DFT results

CsCo2F7 (cesium cobalt fluoride) (space group P2/c, monoclinic); r2SCAN+U; theoretical density: 4.29 g/cm3
KLi2Be3P3 (potassium lithium beryllium phosphide) (space group P6_3/mmc, hexagonal); DFT (r2SCAN); magnetic moment per atom: 0.00 μB per atom
BaPb intermetallic (space group P4/mmm, tetragonal); DFT (PBE); magnetic moment per atom: 0.00 μB per atom
Rb2LaSbSe4 (space group Cm, monoclinic); r2SCAN+rVV10; formation energy: -1.42 eV/atom
LaTiTaO6 (lanthanum titanium tantalum oxide) (space group P312, trigonal); DFT (r2SCAN); formation energy: -3.46 eV/atom
FLiBe (Li2BeF4) (space group Fd-3m, cubic); r2SCAN+rVV10, quasi-harmonic to first order; mean linear thermal expansion coefficient at 300 K from r2SCAN: 22.0 ppm/K; thermodynamic Gruneisen parameter γ_th at T = 300 K from the r2SCAN meta-GGA: 1.48; r2SCAN thermal pressure coefficient at 300 K: 5.50 MPa/K
simple cubic phosphorus; optB86b-vdW; formation energy ΔE_cp relative to the most competing phases: 65 meV atom⁻¹
Zr5Ga3 intermetallic (space group P6_3/mcm, hexagonal); DFT (r2SCAN); magnetic moment per atom: 0.15 μB per atom
ScVN2Cl2 (space group P2_1/m, monoclinic); DFT (PBE); mean atomic volume: 20.3 Å^3/atom
BaSnS3 (barium tin sulfide) (space group Pnma, orthorhombic); HSEsol; magnetic moment per atom: 0.00 μB per atom
CsUF4 (cesium uranium fluoride) (space group Pnma, orthorhombic); DFT (r2SCAN); formation energy: -3.66 eV/atom
Ca2AlTaO6 (space group R-3); hybrid DFT (HSE06); mean atomic volume: 11.1 Å^3/atom
yttrium dodecaboride (YB12) (space group Fm-3m, cubic), compare: mixture; RPBE; V_RPBE: 8.24 Å^3/atom; formation energy computed using the RPBE functional: -0.244 eV/atom [experiment: volume 8.11 Å³/atom (diffraction)]
K2Ag4Cr3O12 (potassium silver chromium oxide) (space group P1, triclinic); DFT (r2SCAN); calculated minimum direct energy gap: 1.66 eV
Mg3ZnSe4 (space group Cm); HSEsol; magnetic moment per atom: 0.00 μB per atom
Ca2AlMoO6 (calcium aluminum molybdenum oxide) (space group P2_1/c, monoclinic); r2SCAN+U; theoretical density: 4.55 g/cm3; formation energy ΔE_cp relative to the most competing phases: 8 meV atom⁻¹